DFT results

Calculations on SrNd2O4 (space group Pnma) with DFT (r2SCAN) (remark: 4f levels left out) yield a calculated band gap of 3.77 eV.

Calculations on Co2CuNaO4 (space group P-3m1, No. 164) with r²SCANh yield a volume of 9.5 Å³ per atom.

Calculations on AuLaO3 (space group P2/c, No. 13) with hybrid DFT (HSE06) yield a net moment of 0.00 μB per atom.

With DFT (r2SCAN), we obtain for MnRbIO6 (space group P312, No. 149) a spin polarisation of a current along its best direction of 0.0 %, a largest altermagnetic splitting of 0.00 eV and a mean altermagnetic splitting of 0.000 eV.

With DFT (r2SCAN), we obtain for bromide sodalite Al3Na4Si3O12Br a volume of 15.4 Å³ per atom. Experiment gives it a volume of 15.48 Å³/atom (293 K, diffraction).

Calculations on Bi2TlBa5 (space group I4/mcm, No. 140) with DFT (r2SCAN) yield a volume of 44.0 Å³ per atom.

Calculations on antimony(V) chloride (space group P63/mmc, No. 194) with HSEsol yield a net moment of 0.00 μB per atom.

With DFT (r2SCAN), we obtain for GaTh6Ge2 (space group I4/mcm, No. 140) a density of 10.59 g/cm³, an energy above competing phases of 0 meV/atom, a cohesive energy of 5.70 eV/atom and a states at Fermi level of 0.75 per eV per atom.

With DFT (r2SCAN), we obtain for NaCuMnSe2 (space group P4/nmm) a density of 4.38 g/cm³, a cohesive energy of 3.42 eV/atom and a states at Fermi level of 0.44 per eV per atom.

With DFT-PBE, we obtain for Ta4Pb3O13 (space group R3m, No. 160) a calculated least direct gap of 3.16 eV.

With DFT-PBE, we obtain for MnScGe (space group P-62m, No. 189) a volume of 16.4 Å³ per atom.

With DFT-PBEsol, we obtain for AgCsF5 (space group P21, No. 4) an energy of formation of -1.52 eV per atom.

With hybrid DFT (HSE06), we obtain for NaCo2O3(OH) (space group P21/m) a calculated band gap of 4.02 eV.

With DFT (r2SCAN), we obtain for ThRuAl2 (space group Cmcm) a volume of 19.6 Å³ per atom.

Calculations on DyLiSe2 (space group R-3m, No. 166) with DFT (r2SCAN) yield a volume of 23.1 Å³ per atom.

Calculations on AlBe4Cu (space group P63mc, No. 186) with DFT (r2SCAN) yield a net moment of 0.00 μB per atom.